Computed values

When CuMnSe2 (P1) is calculated with r²SCAN, the theoretical bandgap energy is 0.00 eV. We ran HSE06 on Ag$_{3}$B$_{6}$O$_{10}$I (Pnma, orthorhombic) and found that its theoretical bandgap energy is 4.06 eV. When Nb$_{3}$O$_{7}$F (Cm, monoclinic) is calculated with HSE06, the theoretical bandgap energy is 3.89 eV. Experiment gives Nb3O7F (Cmmm) a band gap of 3.39 eV (powder, UV-Vis diffuse reflectance). When AgCuGaF6 (C2/c) is calculated with HSE06, the theoretical bandgap energy is 3.34 eV. We ran HSE06 on Na$_{3}$WF$_{7}$ (Cm, monoclinic) and found that its theoretical bandgap energy is 3.77 eV. We ran HSE06 on LuAg2ScO4 (P-3m1) and found that its theoretical bandgap energy is 3.54 eV. We ran HSE06 on Ba2Mo3O10 (C2/m) and found that its theoretical bandgap energy is 1.33 eV. We ran HSE06 on Pd$_{4}$GeSi$_{3}$ (Pm, monoclinic) and found that its theoretical bandgap energy is 0.00 eV. We ran HSE06 on LiZn$_{4}$As$_{3}$ (R$\bar{3}$m, rhombohedral) and found that its theoretical bandgap energy is 0.70 eV. When EuHg$_{5}$ (Cmmm, orthorhombic) is calculated with r²SCAN, the theoretical bandgap energy is 0.00 eV. We ran HSE06 on Bi$_{2}$CuScS$_{5}$ (Cmc2$_{1}$, orthorhombic) and found that its theoretical bandgap energy is 1.68 eV. We ran GW (G0W0@r2SCAN) on Y$_{3}$GaO$_{6}$ (Cmc2$_{1}$, orthorhombic) and found that its theoretical bandgap energy is 6.03 eV. When it is measured, the band gap is 5.49 eV (powder, UV-visible absorption). We ran r²SCAN on Sr$_{3}$Cu$_{2}$O$_{4}$F$_{2}$ (I4/mmm, tetragonal) and found that its theoretical bandgap energy is 0.38 eV. When Ti4CuAlN2 (P-6m2) is calculated with r²SCAN, the theoretical bandgap energy is 0.00 eV. We ran HSE06 on Cu$_{3}$Ru$_{4}$O$_{12}$ (Im$\bar{3}$, cubic) and found that its theoretical bandgap energy is 0.00 eV. When Zr$_{4}$O$_{5}$N$_{2}$ (I4cm, tetragonal) is calculated with HSE06, the theoretical bandgap energy is 3.59 eV. We ran HSE06 on V3WO4(PO4)4 (P2) and found that its theoretical bandgap energy is 0.00 eV. We ran HSE06 on PbPt(SO$_{4}$)$_{2}$ (C2/m, monoclinic) and found that its theoretical bandgap energy is 3.71 eV. We ran r²SCAN on Na$_{3}$Fe$_{2}$S$_{4}$ (Pnma, orthorhombic) and found that its theoretical bandgap energy is 1.31 eV. When YNiHf$_{2}$N$_{4}$ (Cmcm, orthorhombic) is calculated with HSE06, the theoretical bandgap energy is 0.50 eV. When C13H19NO2 (P-1) is calculated with HSE06, the theoretical bandgap energy is 4.37 eV. We ran r2SCAN+rVV10 on Sr$_{2}$PtBi$_{2}$ (C2/m, monoclinic) and found that its theoretical bandgap energy is 0.00 eV. We ran r²SCAN on NbV$_{4}$N$_{2}$ (C2/m, monoclinic) and found that its theoretical bandgap energy is 0.00 eV. When La$_{4}$Co$_{3}$O$_{10}$ (Fmm2, orthorhombic) is calculated with HSE06, the theoretical bandgap energy is 0.00 eV.